Task: estimate the DFT-r2SCAN result for rock-salt InSb (space group #225) (remark: without LO-TO splitting).
Answer: highest-frequency Γ mode without LO–TO splitting 100 1/cm
In experiments on InSb (F-43m), the highest zone-centre phonon is 184.8 cm⁻¹.

Task: estimate the MACE-MPA-0+D3(BJ) (machine-learned potential) result for InAlAsSb (space group Pmm2) (+3.6% uniaxial strain along [001]) (remark: without LO-TO splitting).
Answer: highest-frequency Γ mode without LO–TO splitting 314 1/cm

Q: What does DFT-r2SCAN give for hexagonal As2S3Y4 (space group #187) (remark: without LO-TO splitting)?
A: The highest-frequency Γ mode without LO–TO splitting is 376 1/cm.

Task: estimate the MACE-MPA-0 (machine-learned potential) result for rhombohedral O4SiSn (space group #166) (remark: without LO-TO splitting).
Answer: highest-frequency Γ mode without LO–TO splitting 1086 1/cm